olivine magnesium orthogermanate was studied in r2SCAN meta-GGA, where its atomic volume equals 10.9 Å³ per atom. Measurements on Mg2GeO4 (Fd-3m) find a volume of 10.01 Å³/atom (diffraction).

ordered Hf<sub>0.25</sub>Zr<sub>0.75</sub>O<sub>2</sub> (#121) was studied in PBE0, where its atomic volume equals 11.1 Å³ per atom.

Within r2SCAN meta-GGA, Ge<sub>4</sub>La<sub>3</sub>Zn<sub>4</sub> (#71) is found to have an E<sub>f</sub> of -0.69 eV/atom.

B<sub>2</sub>Co<sub>3</sub>Sm (#191) was studied in r2SCAN meta-GGA, where its atomic volume equals 11.0 Å³ per atom. Experiment gives it a volume of 11.29 Å³/atom (diffraction).

Pb<sub>3</sub>SnTe<sub>4</sub> (#160) was studied in r2SCAN+rVV10, where its crystallographic density D<sub>x</sub> equals 7.68 g/cc, its ΔE vs. competing phases equals 4 meV/atom and its cohesive energy E<sub>c</sub> equals 3.28 eV/atom.

Within r2SCAN+U, Ca3FeSi2O8 (Pmc21) is found to have a calculated E<sub>g</sub> of 3.09 eV.

Tm3Al5O12 (Ia-3d) was studied in DD-RSH-CAM (remark: 4f levels left out), where its calculated DD-RSH-CAM direct–fundamental gap difference E<sub>g</sub>,dir − E<sub>g</sub> equals 0.00 eV.

Within the Boltzmann equation for a metal (r2SCAN, scaled by Ziman's formula, with PBEsol's spin-orbit correction), Al<sub>3</sub>Ge<sub>2</sub>IrSc<sub>3</sub> (#189) (spin-orbit: if heavy) is found to have a ρ<sub>ph</sub>(77 K) from Ziman's formula (r2SCAN, with any SOC correction) of 5.34 uOhm cm.